Calculated properties

| Compound | Space group | System | Functional | Remark | Result | experiment |
|---|---|---|---|---|---|---|
| orthorhombic ordered Ti₄Zn₀.₅Cd₀.₅ | Cmmm | - | optPBE-vdW | - | density of states N(E) averaged over approximately EF ± 0.4 eV 1.268 states/eV per atom; enthalpy of mixing ΔH_mix from the I4/mmm end members Ti₄Zn and Ti₄Cd 13.57 meV per atom | - |
| MgTiGa2 | P4/mmm | - | r2SCAN meta-GGA | - | D_calc 5.431 g/cm³; avg. NN distance rNN 2.818 Å; cell parameter a 4.079 Å; length of lattice vector c 3.889 Å; mean distance d_avg of the 12 nearest atoms from the Ti site 2.840 Å | - |
| hexagonal YRu₂Ga₃ | P6/mmm | - | DFT (PBEsol) | - | volume 16.7 Å3/atom | - |
| tetragonal YHfAl | P4/nmm | - | DFT (PBEsol) | - | basal-plane ρλ 18.75 10⁻¹⁶ Ω m²; ρλ along the c-axis 19.01 10⁻¹⁶ Ω m²; Poisson's ratio (Hill) 0.325; polycrystalline longitudinal sound velocity 4.038 km/s; transverse sound velocity vt of the polycrystalline aggregate 2.057 km/s; θD from the mean sound velocity 238.8 K | - |
| CaAl2B2O7 | R32 | - | N12 | doubtful | hole effective mass (harmonic mean over directions) 4.811 mₑ | - |
| trigonal Al₆N₄PAs | P3m1 | - | r2SCAN meta-GGA | - | D_calc 3.310 g/cm³; avg. NN distance rNN 1.986 Å; cell parameter a 3.355 Å; length of lattice vector c 16.66 Å | - |
| monoclinic InAu₂Sb | Pm | +1.5% [010] uniaxial strain, lateral dimensions fixed | r2SCAN meta-GGA | - | lowest optical phonon frequency at Γ (imaginary shown as negative) 25.73 cm⁻¹ | - |
| orthorhombic Mo₂CuRh | Pmm2 | - | PET-OMat-S (machine-learned potential) | - | heat of formation 0.02 eV per atom | - |
| tetragonal BaO₂ | I4/mmm | +0.75% uniaxial strain parallel to [110] | DFT (PBEsol) | without LO-TO splitting | highest optical phonon frequency at Γ 920 cm⁻¹ | unstrained BaO2 (I4/mmm): highest zone-centre phonon = 843 cm⁻¹ (powder, Raman) |
| TiPt2Se4Te2 | P-3m1 | - | r²SCAN+D3(BJ) | without LO-TO splitting | highest optical phonon frequency at Γ 278 cm⁻¹ | - |
| Ca2In2O5 | I-42m | - | HLE16 | - | hole effective mass (harmonic mean over directions) 2.362 mₑ | - |
| rhombohedral Ca₂Co₃Ag | R-3m | - | r2SCAN meta-GGA | - | density of states N(E) averaged over approximately EF ± 0.2 eV 0.577 states/eV per atom; spin polarisation in the vicinity of the Fermi level -51.09 %; maximum local spin moment 1.678 μB | - |
| 2H beta-GaSe | - | - | DD-RSH-CAM | - | calculated minimum vertical band gap 2.342 eV | smallest direct gap = 1.97 eV (powder, diffuse reflectance) |
| rhombohedral ZnCN₂ | R-3m | - | rVV10 | doubtful | electron band mass 0.63 mₑ | - |
| SrCrF6 | P312 | on the lattice of SrMoF6 | PET-OMat-S (machine-learned potential) | without LO-TO splitting | highest optical phonon frequency at Γ 560 cm⁻¹ | - |
| D019 Mn₃Ge | - | (0001)-plane biaxial strain: +1.6% | r2SCAN meta-GGA | - | strain perpendicular to the (0001) plane -0.289 % | - |
| Ba2CdSb2 | Cmc21 | - | HSE06 hybrid DFT | - | cell parameter a 4.906 Å; length of lattice vector b 18.40 Å; length of lattice vector c 8.501 Å; D_calc 5.458 g/cm³; avg. NN distance rNN 3.147 Å; Ba–neighbour distance averaged over the 5 closest atoms 3.510 Å | - |
| CaRh3Ga2 | P6/mmm | - | HISS+SOC | - | calculated bandgap energy 0.00 eV | - |
| monoclinic Pb₅SnS₂Te₄ | Pm | (100)-plane biaxial strain: -3.6% | r²SCAN+rVV10 | - | volume 30.2 Å3/atom | - |
| tetragonal MgZr₂Ge | P4/mmm | - | PET-MAD-S 1.6 (machine-learned potential) | - | Hill shear modulus 39.54 GPa; isotropic Young's modulus in the Voigt–Reuss–Hill (VRH) scheme 103.1 GPa; single-crystal elastic constant C11 117.1 GPa; single-crystal elastic constant C12 87.67 GPa; single-crystal elastic constant C13 62.31 GPa; single-crystal elastic constant C33 130.4 GPa | - |
| triclinic ordered In₀.₅Al₀.₅S | P-1 | - | SCAN+rVV10 | - | electron band mass 0.18 mₑ | - |
| rhombohedral Ba₂FeAg | R3m | fixed Ba₂FeLi cell | DFT (PBEsol) | - | avg. NN distance rNN 2.981 Å; mean distance d_avg of the 3 nearest atoms from the Ag site 2.606 Å | - |
| Al2Tl2SSe3 | P3m1 | - | DFT-LDA | - | heat of formation -0.73 eV per atom | - |
| orthorhombic ordered In₀.₂₅Al₀.₇₅P₀.₇₅As₀.₂₅ | Pmm2 | - | BEEF-vdW | - | volume 22.9 Å3/atom | - |